Simulation summary

beta-Na₂U₂O₇; r²SCAN; formation energy: -3.0 eV/atom; vs measured: Na2U2O7 (P21/c): formation enthalpy -3204 kJ/mol, or -3.019 eV per atom (at 298 K, by solution calorimetry)
Pt₂Al [Pmma, #51]; r²SCAN; formation energy: -0.9 eV/atom; vs measured: formation enthalpy -264 kJ/mol (quoted from the de Boer 1988 and Pretorius 1991 compilations)
LuScO₃ [P6₃cm, #185]; r²SCAN; formation energy: -3.8 eV/atom
NbIBr₂Cl [C2/m, #12]; r2SCAN+rVV10; formation energy: -1.1 eV/atom
WMo₂O₆ [P4₂/mnm, #136]; r2SCAN+U; formation energy: -2.1 eV/atom
Hf2ZrN4 [Cmcm]; HSE06; formation energy: -1.7 eV/atom
Sn₅Te₆ [C2/m, #12]; HSE06; formation energy: -0.2 eV/atom
Nd₂O₂(CO₃) [Cmcm, #63]; HSE06; formation energy: -2.9 eV/atom
LaNiP [P63/mmc]; r²SCAN; formation energy: -1.3 eV/atom
Tb2RuPt [P4/mmm]; r2SCAN+rVV10; formation energy: -0.9 eV/atom
SiSe [Cmcm]; r2SCAN+D4; formation energy: -0.3 eV/atom
CaIr₂Al₁₀ [Cmcm, #63]; r²SCAN; formation energy: -0.6 eV/atom
Hf₆In₂N [Fm3̄m, #225]; r²SCAN; formation energy: -0.5 eV/atom
CaLaFeWO₆ [P1, #1]; r2SCAN+U; formation energy: -2.8 eV/atom
CuTaO3 [C2/m]; r²SCAN; formation energy: -2.3 eV/atom
CdIn2S4 [Fd-3m]; HSE06; formation energy: -0.7 eV/atom
NaSc2S3 [P-3m1]; r²SCAN; formation energy: -2.1 eV/atom
SnS2 [R-3m]; r2SCAN+rVV10; formation energy: -0.5 eV/atom; vs measured: SnS2 (P-3m1): formation enthalpy -153.5 kJ/mol, or -0.5303 eV/atom (298 K)
AuAlS₂ [R3̄m, #166]; HSE06; formation energy: -0.8 eV/atom
LaRh₆Ge₄ [P6̄m2, #187]; r²SCAN; formation energy: -0.8 eV/atom
K₂MnSe₂ [Ibam, #72]; r2SCAN+rVV10; formation energy: -1.3 eV/atom
NaCu₃Al₉ [C2/m, #12]; r²SCAN; formation energy: -0.1 eV/atom
Ruddlesden-Popper Sr₂CoO₄; r²SCAN; formation energy: -2.3 eV/atom
PdPtTe [P2₁/m, #11], no spin; r2SCAN+rVV10; formation energy: -0.2 eV/atom